Computed values

Ta2WMoP4 (space group Pm) was studied in GGA-PBEsol (remark: doubtful: it includes the strain energy of another functional's geometry), where its ΔH_f equals -0.7 eV atom⁻¹.
YGaN2 (space group I41/amd) (on the lattice of YAlN2) was studied in GGA-PBEsol, where its harmonic mean of the directional hole effective masses equals 0.529 m0.
Within RPBE, CoNi2Si6 (cobalt nickel silicide) (space group Immm) is found to have a calculated bandgap of 0.0 eV.
Li2Br3 (lithium bromide) (space group R-3c) (keeping the Li2I3 lattice) was studied in GGA-PBEsol, where its mean nearest-neighbor separation equals 2.786 Å and its average distance from the Br site to its 4 nearest neighbors equals 2.893 Å.
LiBeP (space group P4/nmm) (+1% biaxial strain in the (001) plane) was studied in GGA-PBE, where its average volume per atom equals 13 A^3/atom. Measurements on unstrained LiBeP (P4/nmm) find a volume of 13.15 Å³/atom (diffraction).
ZnSiN2 (space group P-6m2) was studied in MACE-MPA-0 (machine-learned potential) (remark: doubtful: it includes the strain energy of another functional's geometry), where its ΔH_f equals 0.3 eV atom⁻¹.
MnZnO3 (space group R32) (-1.5% biaxial strain in the (0001) plane) was studied in LDA, where its net magnetic moment μ equals 0.0 μB per atom.
Na3Cl2I (space group P-3m1) was studied in PET-MAD-S 1.6 (machine-learned potential), where its average volume per atom equals 25 A^3/atom.
Within MACE-MPA-0 (machine-learned potential), ZnP4 (zinc phosphide) (space group P41212) is found to have an average volume per atom of 18 A^3/atom.
Within r²SCAN+rVV10, NbTaSTe3 (space group P3m1) is found to have an average volume per atom of 25 A^3/atom.
TiO2(B) (+3.6% [001] uniaxial strain, lateral dimensions fixed) was studied in GGA-PBE, where its mean nearest-neighbor separation equals 1.871 Å, its shortest Ti–neighbor distance in the first coordination shell equals 1.788 Å and its longest Ti bond length in the first coordination shell equals 2.260 Å.
Within GGA-PBE, intermetallic Co2PtPd (space group P4mm) (-2.4% isotropic strain within the (110) plane) is found to have a net magnetic moment μ of 1.1 μB per atom.
Within r²SCAN+rVV10, Mn2FeNbO6 (manganese iron niobium oxide) (space group R3) (remark: not the ground state; doubtful: it includes the strain energy of another functional's geometry) is found to have a ΔH_f of -2.1 eV atom⁻¹.
FeVO4 (iron vanadium oxide) (space group F222) was studied in r²SCAN, where its mean density of states in a window of roughly ±0.4 eV centred on E_F equals 0.119 states/eV per atom and its largest single-site spin moment (m_max) equals 3.666 μ_B. Experiment gives FeVO4 (P-1) an ordered moment of 4.51 μB (for Fe, the largest of three sites, along the ellipse's major axis, at 2 K, by neutron diffraction).
4H-Ge (space group P63/mmc) (+2.25% isotropic strain within the (0001) plane) was studied in Tersoff (force field), where its lowest zone-centre optic mode frequency (negative when imaginary) equals 72.06 cm-1.
Within GGA-PBEsol, intermetallic ErNbMo2 (space group P2/m) (keeping the ZrNbMo2 lattice) is found to have a net magnetic moment μ of 0.7 μB per atom.
NbMnB4 (space group Pmmm) (+3% uniaxial strain along [010]) was studied in GGA-PBEsol, where its longest Mn bond length in the first coordination shell equals 2.377 Å and its average transverse strain equals -0.489 %.
Within GGA-PBEsol, intermetallic TaNbRu2 (space group P4/mmm) (-0.8% isotropic strain within the (001) plane) (remark: doubtful) is found to have a total energy per atom referenced to zero strain of 2.113 meV per atom.
hexagonal VB2 (-0.8% strain applied along the [1-100] axis) was studied in GGA-PBE, where its a equals 2.979 Å, its c lattice constant equals 3.034 Å, its density equals 5.143 g/cm³, its mean nearest-neighbor separation equals 1.909 Å, its shortest B–neighbor distance in the first coordination shell equals 1.719 Å and its longest B bond length in the first coordination shell equals 1.726 Å. When unstrained VB2 (AlB2 type, P6/mmm) is measured, a = 3, c = 3.05 Å (approximate) and the density is 5.1 g/cm³ (X-ray density).
Lu2TaNbO8 (lutetium tantalum niobium oxide) (space group C2) was studied in MACE-MPA-0 (machine-learned potential), where its bulk modulus B equals 159 GPa.
Within LDA, Ga2B2N3P (space group P3m1) (remark: doubtful: it includes the strain energy of another functional's geometry) is found to have a ΔH_f of -0.5 eV atom⁻¹.
A sheet of ZnTe was studied in GGA-PBEsol, where its calculated direct gap E_g,dir equals 0.890 eV.
Ga3PAsSb (space group P3m1) was studied in MS2 (remark: doubtful), where its mean density of states in a window of roughly ±0.2 eV centred on E_F equals 0.013 states/eV per atom.
Hf2GeSiO8 (space group I-4m2) (keeping the Hf2SnSiO8 lattice) was studied in GGA-PBEsol (remark: doubtful), where its calculated bandgap equals 4.2 eV.